Simulation summary

| compound | symmetry | system | theory | remark | result | experiment |
|---|---|---|---|---|---|---|
| In2GaAlS6 | R3 | - | LDA | - | computed widest gap near the Fermi level 0.815 eV; computed gap between filled and empty levels 0.815 eV | - |
| β-Ge3N4 | - | Bi_Ge defect, 1 in 12 | PBE0 | doubtful: a missing or small moment may come from starting with too little spin, or none | computed widest gap near the Fermi level 1.619 eV; net spin moment of the cell 0.000 μB; largest spin moment on one atom 0.000 μB | - |
| trigonal CsSbP2O8 | P-3, trigonal | V_O^{×} defect (4-fold site), 36-atom cell | r2SCAN | - | computed widest gap near the Fermi level 3.261 eV; computed gap between filled and empty levels 3.261 eV | - |
| trigonal ordered HfS0.5Se1.5 | P-3m1, trigonal | P_S defect, 1 in 6 | LDA | - | computed widest gap near the Fermi level 0.315 eV; computed gap between filled and empty levels 0.000 eV | undoped HfS0.5Se1.5 (alloy, P-3m1): band gap 1.35 eV (300 K, optical absorption edge) |
| wurtzite AlAs | P63mc | - | HSE06 | - | computed widest gap near the Fermi level 2.457 eV; computed gap between filled and empty levels 2.457 eV | AlAs (F-43m): band gap 2.16 eV |
| trigonal ordered InAs0.5P0.5 | P3m1, trigonal | - | HSE06 | - | computed widest gap near the Fermi level 0.967 eV; computed gap between filled and empty levels 0.967 eV | - |
| rhombohedral ordered Ca0.5Sr0.5F2 | R-3m, rhombohedral | V_Ca^{×} defect, 24-atom cell | PBEsol | - | computed widest gap near the Fermi level 7.104 eV; computed gap between filled and empty levels 0.000 eV | - |
| cubic AlN | F-43m, cubic | Sc_Al defect, 1 in 27 | r2SCAN+rVV10 | - | computed widest gap near the Fermi level 3.838 eV; computed gap between filled and empty levels 3.838 eV | undoped AlN (zincblende, F-43m): band gap 5.34 eV |